DFT results

CoFePt (No. 107) | DFT-r2SCAN | net magnetization: 1.81 μB per atom
Mn<sub>2</sub>PdPt<sub>9</sub> (No. 123) | DFT-r2SCAN | plasma energy ħω_p: 4.14 eV | square root of the mean-square Fermi velocity: 3.50 ×10⁵ m/s | product of resistivity and mean free path: 11.0 ×10⁻¹⁶ Ω m² | plasma frequency along the direction where it is lowest: 3.30 eV | largest intraband plasma frequency: 4.50 eV | product of resistivity and electron mean free path along the most favourable axis: 9.57 ×10⁻¹⁶ Ω m²
HSi<sub>3</sub>Y<sub>5</sub> (No. 193) | DFT-r2SCAN | volume: 21.6 Å³ per atom
LaNbO<sub>4</sub> (No. 88) | DFT-r2SCAN | average Bader volume of La: 17.6 Å3 | average Bader volume of Nb: 10.3 Å3 | average Bader volume of O: 14.3 Å3
As<sub>3</sub>S<sub>2</sub>TeY<sub>6</sub> (No. 12) | DFT-r2SCAN | plasma energy ħω_p: 4.05 eV | square root of the mean-square Fermi velocity: 6.81 ×10⁵ m/s | product of resistivity and mean free path: 21.5 ×10⁻¹⁶ Ω m² | plasma frequency along the direction where it is lowest: 3.57 eV | largest intraband plasma frequency: 4.55 eV | product of resistivity and electron mean free path along the most favourable axis: 18.4 ×10⁻¹⁶ Ω m²
C<sub>16</sub>H<sub>19</sub>N<sub>2</sub>Sb (No. 2) | DFT-HSE06 | calculated E<sub>gap</sub>: 3.02 eV
CsGa<sub>2</sub>H<sub>8</sub>K (No. 148) | DFT-r2SCAN | formation energy from the elements: -0.25 eV atom⁻¹
CPtTi<sub>2</sub> (No. 166) | DFT-r2SCAN | λ<sub>dip</sub> (reflectance): 620 nm | reflectivity at the bottom of the spectral dip: 40 %
MoTa<sub>6</sub>W<sub>5</sub> (No. 71) | DFT-r2SCAN | plasma energy ħω_p: 7.31 eV | square root of the mean-square Fermi velocity: 6.54 ×10⁵ m/s | product of resistivity and mean free path: 6.94 ×10⁻¹⁶ Ω m² | plasma frequency along the direction where it is lowest: 7.03 eV | largest intraband plasma frequency: 7.83 eV | product of resistivity and electron mean free path along the most favourable axis: 6.21 ×10⁻¹⁶ Ω m²
BaNNbO<sub>2</sub> (No. 123) | DFT-r2SCAN | r²SCAN bandgap excluding SOC: 0.24 eV [observed: BaNNbO2 (alloy, Pm-3m): band gap = 1.8 eV (optical absorption edge)]
Cu<sub>5</sub>In<sub>2</sub>Ni (No. 123) | DFT-r2SCAN | Ni 3d partial density of states at the Fermi level per eV per Ni atom: 0.68 | Cu 3d partial density of states at the Fermi level per eV per Cu atom: 0.088 | In 5s partial density of states at the Fermi level per eV per In atom: 0.097 | In 5p partial density of states at the Fermi level per eV per In atom: 0.42
Bi2ZnCoO6 (R3) | DFT-HSE06 | maximum absolute local magnetic moment on O (atomic-sphere integration): 0.18 μ_B